Simulation summary

Ag$_2$AuPd (P$\bar{3}$m1)
functional: LAK
V/N: 22 Å^3/atom

ordered FeIn$_{0.2}$Al$_{0.8}$ (P4/mmm)
functional: DFT-PBEsol
V/N: 12 Å^3/atom

C$_4$H$_3$F$_2$N (Pbca), under 3 GPa
functional: PET-OMat-S+D3(BJ) (machine-learned potential)
V/N: 9 Å^3/atom
lab value: C4H3F2N (Pbca) at ambient pressure: volume = 10.40 Å³/atom (120 K, diffraction)

CuO$_3$Pr (R$\bar{3}$c)
functional: SevenNet-0 (machine-learned potential)
V/N: 12 Å^3/atom